SrAgIn4 in Cmcm by r2SCAN -> V/N 25.9 Å^3/atom
SnIn₂Se₄ in C2/m by r²SCAN+rVV10 -> V/N 26.9 Å^3/atom
Ge₂SeS in P-1 by r²SCAN+rVV10 -> V/N 22.4 Å^3/atom
Zr5Sn3 in P63/mcm by r2SCAN -> V/N 22.8 Å^3/atom
MnMg₃Te₄ in P-3m1 by r²SCANh -> V/N 26.1 Å^3/atom
K3SiTe3 in C2/m by r²SCAN+rVV10 -> V/N 36.6 Å^3/atom; vs observed: volume = 37.13 Å³/atom (diffraction)
orthorhombic Mo₃Lu₂O₁₂ by HSE06 -> V/N 20.3 Å^3/atom
Al₄BaO₇ in Pnma by r2SCAN -> V/N 13.5 Å^3/atom
YSb₃Se₆ in P2₁/m by r²SCAN+rVV10 -> V/N 26.9 Å^3/atom
ZrSnO4 in P2/c by PBEsol -> V/N 12.2 Å^3/atom
BiTl₂SbTe₄ in P2/m by r²SCAN+rVV10 -> V/N 34.0 Å^3/atom
TiPbS₂ in R-3m by r²SCAN+rVV10 -> V/N 21.9 Å^3/atom
HgO in Pm-3m by r2SCAN -> V/N 13.2 Å^3/atom; vs observed: HgO (Imm2): volume = 16.13 Å³/atom (diffraction)
beta-ZrNI by optB86b-vdW -> V/N 21.0 Å^3/atom
PdMoHf₂ in Fm-3m by r2SCAN -> V/N 17.8 Å^3/atom
TaTiGdO₆ in P312 by r2SCAN -> V/N 12.7 Å^3/atom
Sc3Sb2Se in C2/m by r2SCAN -> V/N 23.8 Å^3/atom
Re₇B₃ in P6₃mc by r2SCAN -> V/N 11.9 Å^3/atom
Sc2PdAl in Fm-3m by r2SCAN -> V/N 18.9 Å^3/atom
Tl₄Er₃ in R-3 by r2SCAN -> V/N 26.0 Å^3/atom
Li3ZnAl2 in I41/amd by r2SCAN -> V/N 15.1 Å^3/atom
olivine-type Ca₂GeS₄ by r2SCAN -> V/N 25.4 Å^3/atom
Ga₅AgSe₄S₄ in P-42m by r²SCAN+rVV10 -> V/N 23.0 Å^3/atom
Bi2Ge2S5 in Pnma by r²SCAN+rVV10 -> V/N 23.3 Å^3/atom